DFT results

1. cubic sodium bromate [#198]: r2SCAN volume 14.8 Å³/atom; vs experimental value: volume = 15.09 Å³/atom (diffraction)
2. chalcopyrite zinc germanium arsenide, geometry optimized with r2SCAN: B3LYP calculated least direct gap 1.16 eV; vs experimental value: band gap = 1.15 eV
3. orthorhombic bismuth tantalate, geometry optimized with r2SCAN: HSE06 calculated band gap 4.46 eV; vs experimental value: BiTaO4 (phase not stated): band gap = 2.7 eV
4. tetragonal barium manganese arsenide [#139]: B3LYP Debye temperature 229 K; vs experimental value: Debye temperature = 246 K (tetragonal ThCr2Si2-type, calorimetric, low-temperature heat capacity)
5. orthorhombic Ba2BiFeS5 [#62]: LDA longitudinal speed of sound 3.70 km/s, transverse speed of sound 2.08 km/s, Debye temperature 235 K
6. 3R-silver gallium oxide: PBE isotropic shear modulus 46.7 GPa, isotropic Young's modulus 126 GPa, isotropic Poisson's ratio 0.346, elastic constant C11 219 GPa, elastic constant C12 80.9 GPa, elastic constant C13 68.4 GPa
7. CsCdAuS2 [Cmme]: PBE volume 30.2 Å³/atom; vs experimental value: volume = 27.93 Å³/atom (diffraction)
8. rhombohedral cesium germanium bromide: PBE0 volume 38.5 Å³/atom
9. cubic BiGdPd [#216]: B3LYP formation energy -1.14 eV/atom
10. spinel CdFe2O4 [Fd-3m]: HSEsol formation energy -1.58 eV/atom; vs experimental value: formation enthalpy = -1069.8 kJ/mol
11. CSTi2 MAX phase: LDA volume 11.8 Å³/atom; vs experimental value: volume = 12.49 Å³/atom (diffraction)
12. monoclinic B5CdK3O10 [#14]: r²SCANh calculated least direct gap 5.47 eV
13. C15 HfV2 [#227]: MACE-MPA-0 (a learned potential that was trained on PBE), at its own relaxed structure and not DFT's formation energy 0.04 eV/atom
14. BaNd2ZnO5 [I4/mcm]: r²SCAN0 (remark: 4f levels left out) calculated band gap 5.60 eV
15. B2 thallium chloride: PBEsol (remark: of the electrons alone, at long wavelengths) refractive index 2.42, birefringence 0.000; vs experimental value: refractive index = 2.25 (printed as n_e)
16. MnPd [Pm-3m]: BLYP spin moment of Mn 3.82 μB; vs experimental value: MnPd (CuAuI type, P4/mmm): ordered moment = 4.4 μB (for Mn, 298 K, neutron diffraction)
17. ErSi [Cmcm]: PBEsol formation energy -0.90 eV/atom
18. almandine garnet Al2Fe3O12Si3: r²SCAN+U, at 300 K with vibrations volume 9.7 Å³/atom; vs experimental value: volume = 9.57 Å³/atom (293 K, diffraction)
19. B1 potassium chloride: r²SCANh (remark: without LO-TO splitting) highest zone-center phonon frequency 145 cm-1; vs experimental value: highest zone-centre phonon = 145.4 cm⁻¹
20. orthorhombic CuGeO3 [Pmma]: r²SCAN0 volume 12.0 Å³/atom; vs experimental value: volume = 11.98 Å³/atom (diffraction)
21. monoclinic Cr2K3P3S12 [#14]: vdW-DF2 volume 27.9 Å³/atom; vs experimental value: volume = 25.68 Å³/atom (diffraction)
22. Mn2Ta Laves phase: PBE+D3 (remark: in its own antiferromagnetic order) net magnetic moment 0.00 μB/atom
23. monoclinic manganese phosphorus trisulfide [#12]: PBEsol calculated least direct gap 1.04 eV; vs experimental value: band gap = 3.0 eV (monoclinic)
24. monoclinic lithium metaborate: RPBE calculated least direct gap 5.30 eV; vs experimental value: optical gap = 7.56 eV (vacuum-UV transmission cutoff)
25. tetragonal InNaTe2 [#140], r2SCAN+rVV10 optimized structure: QSGW with the vertex calculated least direct gap 1.95 eV
26. NaCl-type samarium monosulfide, 4f electrons treated as valence: PBE longitudinal speed of sound 4.23 km/s, transverse speed of sound 2.59 km/s, Debye temperature 288 K; vs experimental value: longitudinal speed of sound = 4171 m/s, or 4.171 km/s (NaCl type, polycrystal), transverse speed of sound = 2533 m/s (NaCl type, polycrystal), Debye temperature = 269 K (NaCl type, 100 K, calorimetric, from lattice specific heat after subtracting calculated 4f Schottky part)
27. L12 AuCu3 [#221]: r²SCAN+rVV10 bulk modulus 170 GPa; vs experimental value: bulk modulus = 152 GPa
28. Ba2HgS5 [Pnma]: HSE06 lattice constant a 12.187 Å, lattice constant b 8.759 Å, lattice constant c 8.458 Å; vs experimental value: a = 12.19, b = 8.677, c = 8.371 Å (293 K, diffraction, on the paper's own axes)
29. CsCl-type cesium iodide: r²SCAN-L lattice constant a 4.588 Å; vs experimental value: a = 4.56 Å (CsCl type)
30. tetragonal copper(II) metaarsenite [#135]: vdW-DF3-opt2, Reuss's bound, as under hydrostatic pressure bulk modulus 30 GPa
31. triclinic iron pyroborate [#2]: revPBE+D3 (remark: D3 may have made this false) calculated band gap 0.27 eV; vs experimental value: band gap = 3.6 eV (absorption edge from diffuse reflectance)
32. rhombohedral barium orthovanadate [#166]: RPBE (remark: without LO-TO splitting) highest zone-center phonon frequency 827 cm-1